{"formula": "TeSe2", "sg": "C2/m, no. 12", "case": "+1% uniaxial strain along [001]", "xc": "optPBE-vdW", "remark": "without LO-TO splitting", "highest Γ-point phonon frequency [1/cm]": 189}
{"formula": "chalcopyrite CuInS2", "case": "+2% biaxial strain in the (001) plane", "xc": "HSE", "remark": "without LO-TO splitting", "highest Γ-point phonon frequency [1/cm]": 321, "lab value": "unstrained CuInS2 (I-42d): highest zone-centre phonon = 328 cm⁻¹ (infrared spectroscopy)"}
{"formula": "NaSbS2", "sg": "R3m", "xc": "PET-OMAD-S (machine-learned potential)", "remark": "without LO-TO splitting", "highest Γ-point phonon frequency [1/cm]": 258}
{"formula": "PbSi3CGe3", "sg": "Amm2, no. 38", "xc": "GGA-PBEsol", "remark": "without LO-TO splitting", "highest Γ-point phonon frequency [1/cm]": 637}
{"formula": "Ga7P4Sb3", "sg": "R3m, no. 160", "xc": "GGA-PBEsol", "remark": "without LO-TO splitting", "highest Γ-point phonon frequency [1/cm]": 353}
{"formula": "MoCo", "sg": "P4/mmm", "case": "+1% biaxial strain in the (001) plane", "xc": "r²SCAN", "remark": "without LO-TO splitting", "highest Γ-point phonon frequency [1/cm]": 234}
{"formula": "Al4PN2Sb", "sg": "Pm, no. 6", "xc": "r²SCAN", "remark": "without LO-TO splitting", "highest Γ-point phonon frequency [1/cm]": 666}
{"formula": "BaSb2Te4", "sg": "R-3m", "xc": "r2SCAN+rVV10", "remark": "without LO-TO splitting", "highest Γ-point phonon frequency [1/cm]": 166}
{"formula": "Na2MoOF5", "sg": "I4mm, no. 107", "xc": "PET-OMat-S (machine-learned potential)", "remark": "without LO-TO splitting", "highest Γ-point phonon frequency [1/cm]": 866}
{"formula": "MnPd2PtO6", "sg": "Cmmm, no. 65", "case": "+0.75% biaxial strain in the (001) plane", "xc": "MACE-MPA-0 (machine-learned potential)", "remark": "without LO-TO splitting", "highest Γ-point phonon frequency [1/cm]": 609}
{"formula": "Zn3STe2", "sg": "P6_3mc, no. 186", "xc": "r²SCAN", "remark": "without LO-TO splitting", "highest Γ-point phonon frequency [1/cm]": 323}
{"formula": "Ba3BeN2Se", "sg": "P4/mmm, no. 123", "xc": "GGA-PBEsol", "remark": "without LO-TO splitting", "highest Γ-point phonon frequency [1/cm]": 1115}
{"formula": "In2B3Sb5", "sg": "R3m, no. 160", "xc": "PET-OMAD-S (machine-learned potential)", "remark": "without LO-TO splitting", "highest Γ-point phonon frequency [1/cm]": 612}
{"formula": "α-cristobalite SiO2", "sg": "P4_12_12, no. 92", "case": "-1% biaxial strain in the (110) plane", "xc": "r²SCAN", "remark": "without LO-TO splitting", "highest Γ-point phonon frequency [1/cm]": 1194, "lab value": "unstrained SiO2 (P41212): highest zone-centre phonon = 1196 cm⁻¹ (powder, infrared spectroscopy)"}
{"formula": "In5Ga", "sg": "C2/m, no. 12", "xc": "SevenNet-l3i5 (machine-learned potential)", "remark": "without LO-TO splitting", "highest Γ-point phonon frequency [1/cm]": 86}
{"formula": "Rb2KAu3Bi2", "sg": "R-3m, no. 166", "case": "at 1 GPa", "xc": "HSE", "remark": "without LO-TO splitting", "highest Γ-point phonon frequency [1/cm]": 161}